Calculated properties

We ran r2SCAN+U on In1 Lu3 O6 in R3 and found that its mass density is 9.11 g/cm^3 and its ΔE vs. competing phases is 51 meV/atom.
We ran r2SCAN+U on Ba1 Ni1 O2 in P212121 and found that its formation energy per atom is -1.89 eV/atom.
When As1 Cr1 O5 in Cc is calculated with a learned potential, which relaxed it where DFT didn't, the volume after relaxation with a machine-learning potential only is 13.74 A^3/atom, the MLIP formation energy of the MLIP-relaxed structure is -1.537 eV/atom and the ML-potential energy above competing phases at the potential's own optimised structure is 38 meV/atom.
When hexagonal elpasolite Cs2NaGaF6 is calculated with r²SCAN, the volume per atom is 16.9 A^3/atom.
Experiment gives Ag1 P1 S3 (C2/m) a volume of 21.13 Å³/atom (diffraction). When Ag1 P1 S3 in C2/m is calculated with r2SCAN+rVV10, the volume per atom is 21.0 A^3/atom.
When Lu1 Zn3 in Pnma is calculated with r²SCAN, the volume per atom is 17.2 A^3/atom.
We ran r2SCAN+U on Co1 O1 in P42/mmc and found that its theoretical minimum direct energy gap is 0.58 eV.
We ran PBE on N3 Rb3 W1 in C2/m and found that its magnetic moment per atom is 0.00 Bohr magnetons per atom.
When Li5 S13 Sc3 Zn6 in P3m1 (anion: S) is calculated with r²SCAN, the hydrolysis reaction energy ΔE for H2S generation is -0.54 eV per H₂O.
When Pd2 Si2 Y1 in P4/nmm is calculated with r²SCAN, the formation energy per atom is -0.92 eV/atom.
When Ag2 Fe1 O6 Te1 in P1 is calculated with r²SCAN, the formation energy per atom is -0.91 eV/atom.
When F1 Mn1 O3 Ta1 in Cc is calculated with HSE06, the largest atomic magnetic moment is 4.12 Bohr magnetons, the spontaneous magnetization is 0.00 T and the ferromagnetic stabilization energy relative to the lowest competing magnetic order is -17 meV per magnetic atom.